Computed values

Compound & Symmetry & Case & experimental value & Functional & Remark & Result \\
\hline
Mo$_4$Bi$_3$LuN$_{12}$ & C2 & - & - & r²SCAN & - & hole mass (harmonic mean over directions) 0.968 m_e \\
PdPt$_4$Fe$_5$ & Pmmm & at a pressure of 12 GPa & - & r²SCAN & - & density of states within about 0.2 eV of the Fermi level 0.542 states/eV per atom; spin polarisation near the Fermi level -51.81 %; largest spin moment on one atom 3.280 μB \\
InGa2Al3Sb6 & R3 & - & - & r²SCAN & - & calculated band gap 0.6 eV \\
IrGe & Pnma & - & - & LDA & - & density of states within about 0.2 eV of the Fermi level 0.544 states/eV per atom \\
SnCo$_2$Fe & P4/mmm & biaxially strained by +1.6% in the (001) plane, cell otherwise fixed & - & LDA & - & calculated band gap 0.0 eV \\
MnAu2Ga & Fm-3m & on the lattice of MnRh2Ga & - & rSCAN & - & magnetic moment 1.0 μB per atom \\
SrPb2Te3 & P-3m1 & on the lattice of SrSn2Te3 & - & HSE06 & - & calculated smallest direct gap 1.663 eV; hole mass (harmonic mean over directions) 0.229 m_e; shear modulus (Hill average) 25.57 GPa; Young's modulus (Hill average) 64.96 GPa; elastic constant C11 79.13 GPa; elastic constant C12 23.27 GPa \\
15R-SiC & R3m & sheared by +2.25% between the [11-20] and [1-100] axes & unstrained SiC (3C, F-43m): smallest direct gap = 6.0 eV (298 K) & AK13 & - & calculated smallest direct gap 3.933 eV \\
PtRh$_5$Fe$_2$ & I4/mmm & biaxially strained by -1.5% in the (001) plane & - & PBEsol & - & density of states within about 0.2 eV of the Fermi level 0.968 states/eV per atom; spin polarisation near the Fermi level 24.67 %; largest spin moment on one atom 2.950 μB; energy relative to the unstrained cell 7.112 meV/atom; mean in-plane stress, positive in tension -5.852 GPa \\
δ-TiH$_2$ & - & +2% strain applied along the [110] axis & - & PBEsol & - & lowest optical phonon at the zone centre (negative if imaginary) 1137 cm⁻¹ \\
Rh$_5$HfY$_4$ & P4/mmm & +0.5% strain applied along the [001] axis & - & r²SCAN & - & mean transverse strain -0.143 % \\
Na2AlFeO4 & P2/m & - & - & PBEsol & doubtful & electron effective mass 3.63 electron masses \\
Zr6CoSe2 & P-62m & - & - & optPBE-vdW & doubtful: the k-mesh, or the interpolation on it, may be too coarse & density of states within about 0.2 eV of the Fermi level 0.655 states/eV per atom \\
RhIr$_2$Se$_8$ & P-1 & - & - & PBEsol & - & density of states within about 0.4 eV of the Fermi level 0.352 states/eV per atom \\
wurtzite HgSe & P63mc & - & - & r²SCAN & - & energy relative to the P63/mmc structure -101.7 meV/atom \\
Mo$_5$V$_2$ & C2/m & - & - & PBEsol & - & volume 15 Å³ per atom \\
Rh$_3$V & Pm-3m & biaxially strained by +2.4% in the (111) plane, cell otherwise fixed & - & LDA & - & density of states within about 0.2 eV of the Fermi level 0.621 states/eV per atom; mean Fermi velocity 4.720 10⁵ m/s; energy relative to the unstrained cell 32.77 meV/atom; mean in-plane stress, positive in tension 15.86 GPa \\
Al$_2$Sr$_3$O$_6$ & I4/mmm & biaxially strained by +1.2% in the (100) plane & - & LAK & - & hole mass (harmonic mean over directions) 1.113 m_e \\
MgYCu2 & P63/mmc & - & - & SevenNet-0 (machine-learned potential) & - & shear modulus (Hill average) 27.08 GPa; Young's modulus (Hill average) 72.53 GPa; elastic constant C11 99.90 GPa; elastic constant C12 54.87 GPa; elastic constant C13 60.61 GPa; elastic constant C33 134.1 GPa \\
GeBiSbTe4 & - & sheet, +3.6% biaxial strain in its plane & - & r²SCAN & - & energy relative to the unstrained cell 18.23 meV/atom; mean in-plane stress, positive in tension 3.361 N/m \\
NbTaSc$_2$O$_8$ & Pnc2 & at a pressure of 16 GPa & - & r²SCAN & - & lattice constant a 4.931 Å; lattice constant b 4.417 Å; lattice constant c 11.95 Å; density 6.274 g/cm³; mean distance to the nearest neighbour 1.938 Å; shortest distance from O to its first shell of neighbours 1.874 Å \\
cotunnite HfO2 & Pnma & +1.5% biaxial strain in the (001) plane & unstrained HfO2 (P21/c): volume = 11.53 Å³/atom (diffraction) & SevenNet-0 (machine-learned potential) & - & volume 10 Å³ per atom \\
CO$_2$ & Pa-3 & - & - & r2SCAN+D4 & doubtful & hole mass (harmonic mean over directions) 4.197 m_e \\
GaInO$_3$ & Cmc2$_1$ & biaxially strained by -1% in the (010) plane & - & rev-vdW-DF2 & doubtful & hole mass (harmonic mean over directions) 1.516 m_e \\
Sn$_4$Ir$_4$MgLi & Pmm2 & - & - & PET-MAD-S 1.6 (machine-learned potential) & - & volume 18 Å³ per atom \\
NiRh$_4$Mo$_3$ & Cmm2 & - & - & r2SCAN+rVV10 & - & calculated band gap 0.0 eV \\
CSe$_2$ & P4$_2$/mnm & - & - & HLE17 & - & electron effective mass 1.58 electron masses \\
15R-ZnS & - & biaxially strained by +4.5% in the (0001) plane & unstrained ZnS (phase not stated): hole mass = 0.57 m_e (average weighted mass) & r²SCAN & - & hole mass (harmonic mean over directions) 0.449 m_e; energy relative to the unstrained cell 36.49 meV/atom; mean in-plane stress, positive in tension 6.284 GPa \\
GaNaGeSe$_4$ & I-4 & - & - & r2SCANh & - & volume 27 Å³ per atom \\
Pt7Ni & Fm-3m & - & - & LDA & - & magnetic moment 0.2 μB per atom \\
stannite Cu2HgSnSe4 & I-42m & +2% biaxial strain in the (001) plane, other dimensions held & - & r²SCAN & - & energy relative to the unstrained cell 7.187 meV/atom; mean in-plane stress, positive in tension 2.348 GPa \\
ScY$_3$O$_6$ & R3 & +0.8% strain applied along the [0001] axis & - & r²SCAN & - & volume 14 Å³ per atom \\